Within DFT-PBE, triclinic Na2LiNi3O6 [P-1] is found to have a net spin moment of 0.25 μ_B/atom. orthorhombic Hf2NbTi2C5 [Imm2] (+2% equibiaxial strain in (001), other strain components zero) was studied in DFT-PBEsol, where its DOS near EF (about ±0.2 eV) equals 0.230 states/eV per atom, its E_strain equals 17.57 meV atom⁻¹ and its mean in-plane normal stress in the tension-positive convention equals 12.27 GPa. orthorhombic AgCuAl2 [Pmm2] was studied in DFT-PBE (remark: without LO-TO splitting), where its ω_max(Γ) equals 308 cm-1. Within PET-OMat-S (machine-learned potential), cubic RhAl2 [Fm-3m] is found to have a frequency of the lowest Γ-point optical mode (negative values denote imaginary frequencies) of 244.7 cm-1. Within DFT-PBEsol, MgAgAs-type ErNiSb is found to have a net spin moment of 0.95 μ_B/atom. cubic Ba2Si [Fm-3m] was studied in r²SCAN+D3(BJ), where its atomic volume equals 42.4 Å³/atom. Within DFT-HSE06, monoclinic Si6Ge5Sn [Cm] (under +4.5% shear between [010] and [100]) is found to have a theoretical direct gap Eg,dir of 0.782 eV. Gd3Ga2Al10 [Imm2] was studied in PBE+U, where its formation energy per atom equals -0.25 eV atom⁻¹. Within DFT-r2SCAN, SnWO5 [Cc] (at 4 GPa) is found to have a theoretical direct gap Eg,dir of 1.860 eV. Within r²SCAN+D3(BJ), orthorhombic Mo2SSe3 [Pmn21] (-2.4% equibiaxial strain in (001), other strain components zero) (remark: doubtful) is found to have an average electron effective mass of 0.49 m_0. orthorhombic MoVC2 [Pmma] ((010)-plane biaxial strain: +1.5%) was studied in DFT-PBE, where its DOS near EF (about ±0.2 eV) equals 0.627 states/eV per atom, its E_strain equals 9.417 meV atom⁻¹ and its mean in-plane normal stress in the tension-positive convention equals 9.880 GPa. zinc-blende CdTe [F-43m] (+0.5% uniaxial strain along [111]) was studied in DFT-PBE, where its atomic volume equals 36.3 Å³/atom. In experiments on unstrained CdTe (F-43m), the volume is 34.01 Å³/atom (diffraction). tetragonal Ba2HgCoO4 [P4/mmm] was studied in PET-OMat-S (machine-learned potential) (remark: without LO-TO splitting), where its ω_max(Γ) equals 584 cm-1. Within DFT-PBEsol, hexagonal In2GaAlO6 [P-6m2] is found to have a bulk modulus K of 192 GPa. Within PET-OMat-S (machine-learned potential), tetragonal NaGdO2 [I41/amd] is found to have a frequency of the lowest Γ-point optical mode (negative values denote imaginary frequencies) of 81.47 cm-1. Within PET-MAD-S 1.6+D3(BJ) (machine-learned potential), monoclinic HfZrS2Se2 [Cm] (+0.75% [001] uniaxial strain) is found to have an E_strain of 0.469 meV atom⁻¹ and a uniaxial stress (+ tensile, − compressive) of 0.862 GPa. Within DFT-PBEsol, monoclinic Ge2InSbTe5 [Cm] is found to have a formation energy per atom of -0.10 eV atom⁻¹. Within DFT-PBEsol, trigonal In2B4NSb5 [P3m1] is found to have a theoretical bandgap of 0.00 eV. Within DFT (LDA), cubic Tl2SnCl6 [Fm-3m] ((001)-plane biaxial strain: -1.2%) is found to have an atomic volume of 23.9 Å³/atom. Measurements on unstrained Tl2SnCl6 (Fm-3m) find a volume of 27.53 Å³/atom (diffraction). Within PET-OMAD-S (machine-learned potential), cubic K2AgGaCl6 [Fm-3m] ((111)-plane biaxial strain: -1%) is found to have an E_strain of 0.640 meV atom⁻¹ and a mean in-plane normal stress in the tension-positive convention of -0.405 GPa. monoclinic BaSb2 [C2/m] was studied in DFT (LDA) (remark: doubtful), where its DOS near EF (about ±0.2 eV) equals 0.244 states/eV per atom. An atomically thin sheet of WSe2 (in-plane εxx = εyy = +1%) was studied in DFT-PBE, where its theoretical bandgap equals 1.57 eV. An atomically thin sheet of CdSn3O4 (-1% in-plane uniaxial strain perpendicular to the shortest lattice vector) was studied in DFT (LDA) (remark: doubtful), where its hole effective mass mh* harmonically averaged over directions equals 3.304 m_0. Within SevenNet-0 (machine-learned potential), rhombohedral GeSn2N4 [R3m] is found to have an atomic volume of 12.6 Å³/atom.